DFT results

formula, space group, system, method, remark, result, observed
α-quartz silica, #152, -, HSE06@PBE, -, theoretical min. direct gap 7.834 eV, "SiO2 (P42/mnm): optical gap = 8.75 eV (single crystal, 290 K, optical absorption threshold)"
MoWS4, P-6m2, +2% biaxial strain in the (0001) plane, DFT-LDA, -, cell volume per atom 17.5 Å³/atom, -
In2Ga2SeTe3, Fmm2, -1.5% biaxial strain in the (100) plane, HSE06 hybrid DFT, -, theoretical min. direct gap 0.817 eV, -
AuCu3-type MgPd3, -, -, EAM (force field), -, cell volume per atom 16.0 Å³/atom, -
WMoO6, #11, -3% uniaxial strain along [001], r²SCAN+rVV10, -, mh* (harmonic average over directions) 1.689 m0, -
Ni4SiGe3, #6, -, DFT (PBE), -, density of states N(E) averaged over approximately EF ± 0.2 eV 0.289 states/eV per atom, -
NaLiTaNbO6, #146, -, MACE-MPA-0 (machine-learned potential), -, cell volume per atom 11.8 Å³/atom, -
Mo12Pt2AgAl, #10, -, SCAN, -, cell volume per atom 15.3 Å³/atom, -
WMo3S8, #8, -, GFN1-xTB (tight binding), doubtful: it relaxed to a cell whose proportions differ from the given one's by over 8%, cell volume per atom 17.4 Å³/atom, -
TiWO5, #107, -, DFT-LDA, -, heat of formation -2.71 eV atom⁻¹, -
C15 TaCo2, Fd-3m, -, r2SCAN meta-GGA, -, density of states N(E) averaged over approximately EF ± 0.2 eV 0.932 states/eV per atom; spin polarization near the Fermi level 15.73 %; maximum spin magnetic moment on a single atom 1.677 μB, -
CdPTe3, #12, -0.75% uniaxial strain along [100], PBE+D3(BJ), -, cell length a 6.929 Å; b lattice parameter 12.13 Å; cell length c 7.430 Å; theoretical density 5.862 g cm⁻³; nearest-neighbor distance averaged over all atoms 2.528 Å; shortest Cd–neighbor distance in the first coordination shell 2.997 Å, -
α-quartz germanium dioxide, -, -, DFT-LDA, -, theoretical min. direct gap 3.340 eV, "band gap = 6.6 eV (hexagonal, quartz type)"
nickel monosilicide, #59, at 12 GPa, DFT (PBE), -, density of states N(E) averaged over approximately EF ± 0.2 eV 0.267 states/eV per atom; Fermi-surface average of vF 5.949 10⁵ m/s, -
Pt3Al7, #229, -3% biaxial strain in the (110) plane, MEAM (force field), "doubtful: the cells may differ in a second way, such as a distortion that only some of them made, so their differences needn't come from the stated change", cell volume per atom 17.6 Å³/atom, -
HT-clinoenstatite magnesium metasilicate, -, -, DFT (PBE), -, closest interatomic contact involving magnesium 2.031 Å, -
In2TeSe, -, "sheet, +3% biaxial strain in its plane", DFT (PBEsol), -, nearest-neighbor distance averaged over all atoms 2.758 Å; z_max − z_min of the atomic positions 5.306 Å; shortest Te–neighbor distance in the first coordination shell 2.833 Å; distance from tellurium to the furthest atom in its first coordination sphere 2.833 Å, -
Al4N3F3, #5, -, DFT (PBE), -, me* 0.34 m0, -
Mn2CuAl, Pmmm, +2.25% shear strain between [010] and [100], r2SCAN meta-GGA, -, magnetic moment 1.61 μ_B/atom, -
CdZn, #227, -, LDA (VWN), -, density of states N(E) averaged over approximately EF ± 0.2 eV 0.362 states/eV per atom; Fermi-surface average of vF 15.21 10⁵ m/s, -
Ti5Cr2N7, #12, C2/m order with 38% unlike pairs, DFT (PBE), -, magnetic moment 0.23 μ_B/atom, -
Ni2MnTl, #225, -, DFT (PBE), -, heat of formation 0.15 eV atom⁻¹, -
CaZnO2, #160, R3m order with 38% unlike pairs, DFT (PBEsol), doubtful, mh* (harmonic average over directions) 1.207 m0, -
cubic BaZrO3, Pm-3m, -1.2% uniaxial strain along [111], GLLB-SC, -, me* 0.57 m0, -
PtCuGa6, #187, -, DFT (PBE), doubtful: it includes the strain energy of another functional's geometry, heat of formation -0.07 eV atom⁻¹, -
Mg3Zn5O8, #6, Pm order with 42% unlike pairs, SevenNet-l3i5 (machine-learned potential), -, cell volume per atom 12.3 Å³/atom, -
In2TeP, Imma, -, r²SCAN+D3(BJ), -, distance from phosphorus to the furthest atom in its first coordination sphere 2.688 Å, -
Hg2ZnSeTe2, #44, -, DFT (PBE), -, cell volume per atom 32.2 Å³/atom, -
Hg2PCl, #156, -, PET-OMat-S (machine-learned potential), without LO-TO splitting, top zone-centre optical mode 283 cm^-1, -
GeSiO4, #5, "+2.4% uniaxial strain along [100], other dimensions held", HSE06@PBE, -, theoretical band gap Eg 5.55 eV, -
CdZn4Se5, #119, "-3% biaxial strain in the (100) plane, other dimensions held", PBE+D3, -, me* 0.10 m0, -
AuCu3-type LaPd3, -, -, DFT-LDA, -, cell volume per atom 17.4 Å³/atom, volume = 18.89 Å³/atom (diffraction)